crystal & space group & case & expt. & functional & volume [Å3/atom] \\
\hline
Mo$_2$AlNaO$_8$ & P$\bar{3}$m1 & - & Mo2AlNaO8 (C2/c): volume = 14.07 Å³/atom (diffraction) & LC-ωPBE & 14.0 \\
c-BN & - & +2.4% [001] uniaxial strain & unstrained BN (F-43m): volume = 5.91 Å³/atom (diffraction) & AM05 & 6.0 \\
NiAs-type AlAs & P63/mmc & -2.4% biaxial strain in the (0001) plane & unstrained AlAs (F-43m): volume = 22.67 Å³/atom (diffraction) & r2SCAN-L & 17.6 \\
InSb & - & +1.2% [110] uniaxial strain & unstrained InSb (F-43m): volume = 33.85 Å³/atom (diffraction) & HISS+SOC & 34.5 \\
NiNbHfSi$_3$ & Amm2 & - & - & vdW-DF3-opt2 & 15.3 \\
GaBP2 & P3m1 & - & - & revTPSS & 15.7 \\
LuLa$_3$O$_6$ & P3m1 & - & - & PET-OMat-S (machine-learned potential) & 15.6 \\
V$_2$HfCN$_2$ & I4mm & - & - & PBEsol & 9.8 \\